Compound; Space group; Case; Method; Remark; Result; observed
ordered ScGa₀.₅Al₀.₅; Cmmm; cell parameters taken from Ti₂GaAl; DFT-PBE; -; "average DOS within approximately ±0.2 eV of the Fermi level 0.755 states/eV per atom; Fermi velocity averaged over the Fermi surface 3.317 10⁵ m/s"; -
Ca₂AsVO₆; Cmc2₁; -; PBE+U; -; net spin moment 0.00 μB per atom; -
anatase titanium dioxide; I4₁/amd; under 4.5 GPa; Buckingham (force field); -; cell volume per atom 11.0 Å^3/atom; TiO2 (I41/amd) at ambient pressure: volume = 12.01 Å³/atom (diffraction)
Mn₃Ru₃AsP₂; P6̄; -; PET-OMat-S (machine-learned potential); -; lowest optical phonon frequency at Γ (imaginary shown as negative) 110.4 cm⁻¹; -
BaAl₂Si₂; Pnma; biaxially strained by -0.75% in the (001) plane; DFT-PBE; -; average DOS within approximately ±0.4 eV of the Fermi level 0.134 states/eV per atom; -
Mo3Ag; Pm-3m; -; DFT-PBE; -; "average DOS within approximately ±0.2 eV of the Fermi level 0.626 states/eV per atom; Fermi velocity averaged over the Fermi surface 6.200 10⁵ m/s"; -
Zr2TiPtSi4; Pm; -; optB88-vdW; doubtful: it includes the strain energy of another functional's geometry; E_f -0.56 eV/atom; -
TiTaSi2; P-6m2; -; DFT-PBEsol; -; E_f -0.46 eV/atom; -
wurtzite gallium phosphide; P6₃mc; -; PBE+D3; -; calculated bandgap 1.35 eV; GaP (P63mc): band gap = 2.19 eV (nanostructure, film, 10 K, photoluminescence excitation)
TiW; Cmmm; -3% (001) biaxial strain, out-of-plane dimension fixed; EAM (force field); without LO-TO splitting; highest phonon wavenumber at q = 0 (without LO–TO splitting) 308 cm⁻¹; -
ZrGeO₄ (zirconium germanate); R3̄m; -; DFT-PBEsol; -; calculated smallest valence-to-conduction band gap at the same k-point 4.612 eV; -
Cd₃Al₂Ge₃C₂; P6̄m2; under 3 GPa; DFT (LDA); -; average DOS within approximately ±0.2 eV of the Fermi level 0.450 states/eV per atom; -
EuPbTe2; R-3m; -; DFT-PBE; -; cell volume per atom 35.6 Å^3/atom; -
antifluorite lithium oxide; -; biaxially strained by -2% in the (111) plane; LAK; doubtful: the cell isn't fully relaxed; calculated smallest valence-to-conduction band gap at the same k-point 6.909 eV; -
Ga₃PNSb; P3m1; -; DFT-PBE; -; lowest optical phonon frequency at Γ (imaginary shown as negative) 43.37 cm⁻¹; -
Sn2SiS6; -; sheet; DFT-HSE06; -; valence band maximum below the vacuum level 7.25 eV; -